Calculated properties

ilmenite LN, (10-11) surface plane, 4.3 Å film / HSE06@PBE / IP 8.30 eV
CaMgC2N4 in C2/m, (010) surface plane, 8.6 Å film / HSE06@PBE / IP 5.43 eV
Janus SnSSe in P3m1, sheet, 2 layers / DFT (LDA) (remark: doubtful) / IP 6.07 eV
InAl2P3 in Imm2, (100) surface plane, 8.0 Å film / DFT-PBE / IP 5.62 eV
AlAs (aluminum arsenide), (110) surface plane, 16.2 Å film / DFT-PBE / IP 5.31 eV [experiment: AlAs (F-43m): ionisation energy = 6 eV]
SiWO4 in Cmmm, (100) surface plane, 6.4 Å film / DFT-PBEsol / IP 4.87 eV
CdTeMoO6 in P-421m, sheet, 2 layers / r2SCAN+rVV10 / IP 8.31 eV
ordered AlP0.5As0.5 in P3m1, (11-20) surface plane, 9.8 Å film / hybrid DFT (HSE06) / IP 6.03 eV
tungstenite (tungsten disulphide) in P63/mmc, freestanding sheet, 1 layer / PBE0@PBE / IP 6.28 eV [experiment: WS2 (R3m): ionisation energy = 5.74 eV (film, 1 layer)]
GaAlN2 in P3m1, (11-20) surface, 7.9 Å film / HSE06@PBE / IP 6.59 eV
SbBN2 in R3m, (11-20) surface plane, 8.6 Å film / PBE+D3 (remark: doubtful: the cells may differ in a second way, such as a distortion that only some of them made, so their differences needn't come from the stated change) / IP 4.49 eV
NaBiSSe in R3m, (11-20) surface plane, 6.1 Å film / HSE06@PBE / IP 5.02 eV
Sb4Ga2Se6Te3 in Cm, freestanding sheet, 2 layers / PBE+D3(BJ) (remark: doubtful) / IP 4.39 eV
Sr2ZrTiO6 in I4/m, (100) surface, 5.6 Å film / DFT-PBEsol / IP 5.45 eV
SiGe in P3m1, (11-20) surface, 7.9 Å film, hydrogen-capped / DFT (LDA) / IP 4.72 eV
TiO2 (titania) in Pnma, (001) surface plane, 13.5 Å film / DFT-PBEsol / IP 6.65 eV [experiment: TiO2 (P42/mnm): ionisation energy = 7.36 eV (single crystal, (001) face, photoelectron spectroscopy)]